First-principles data

Calculations on B20 NiSi (P213) (-3% biaxial strain in the (001) plane) with DFT-PBEsol (remark: without LO-TO splitting) yield a highest zone-center phonon frequency of 401 cm⁻¹. In experiments on NiSi (Pnma), the highest zone-centre phonon is 398 cm⁻¹ (film, Raman scattering at room temperature).
With DFT-r2SCAN, we obtain for FeAuF6 (R-3, No. 148) (remark: without LO-TO splitting) a highest zone-center phonon frequency of 513 cm⁻¹.
Calculations on Cd2SnGeP4 (I-4, No. 82) with DFT (LDA) yield a formation energy of -0.09 eV per atom.
Calculations on A15 Mo3Al (Pm-3n) with mBEEF yield a formation energy of -0.26 eV per atom.
Calculations on Mg2Al2S2Se3 (P-3m1, No. 164) with PET-OMAD-S+D3(BJ) (machine-learned potential) yield a lowest optical phonon at the zone centre (negative if imaginary) of 37.08 cm⁻¹.
With DFT-r2SCAN, we obtain for In2AlP2As (P3m1, No. 156) (-4.5% biaxial strain in the (0001) plane) an energy relative to the unstrained cell of 52.03 meV/atom and a mean in-plane stress, positive in tension of -7.895 GPa.
With DFT-HSE06, we obtain for K3AlP2 (Ibam, No. 72) a calculated band gap of 1.60 eV.
Calculations on Be4CdS5 (I-4m2, No. 119) with DFT-PBEsol yield a calculated smallest direct gap of 2.644 eV.
With PET-OMat-S (machine-learned potential), we obtain for HfRu2In (P4/mmm, No. 123) a bulk modulus of 181 GPa.
Calculations on GeSe2 (I-42d, No. 122) (+1.5% biaxial strain in the (110) plane) with DFT-PBEsol yield a volume of 27.2 Å³ per atom.
With DFT-PBEsol, we obtain for niggliite (PtSn) a lowest optical phonon at the zone centre (negative if imaginary) of 76.82 cm⁻¹.
With DFT-r2SCAN, we obtain for SnGe7 (P3m1, No. 156) a lowest optical phonon at the zone centre (negative if imaginary) of 44.42 cm⁻¹, a mean lattice thermal conductivity at 300 K of 28.02 W/(m K), a lattice thermal conductivity across the c axis at 300 K of 31.60 W/(m K), a lattice thermal conductivity along the c axis at 300 K of 20.88 W/(m K) and a mean lattice thermal conductivity at 300 K with a single isotope of each element of 31.11 W/(m K). In the lab, Ge0.875Sn0.125 (alloy, Fd-3m) shows a thermal conductivity of 5.2 W/(m K) (film, 700 nm, 295 K, Raman thermometry).
Calculations on TiPt2 (I4/mmm, No. 139) with PET-OMat-S (machine-learned potential) (remark: doubtful: the cell is unstable against strain in DFT) yield a shear modulus (Hill average) of 34.06 GPa, a Young's modulus (Hill average) of 96.76 GPa, an elastic constant C11 of 218.1 GPa, an elastic constant C12 of 216.6 GPa, an elastic constant C13 of 168.1 GPa and an elastic constant C33 of 279.1 GPa.
Calculations on KO8 (I4mm) with r2SCAN+D4 yield a volume of 14.9 Å³ per atom.
With SOGGA11-X, we obtain for Na3CuCl4 (I-42m) a calculated smallest direct gap of 5.474 eV.
Calculations on FrSrF3 (Pm-3m) with DFT-r2SCAN yield a volume of 22.0 Å³ per atom.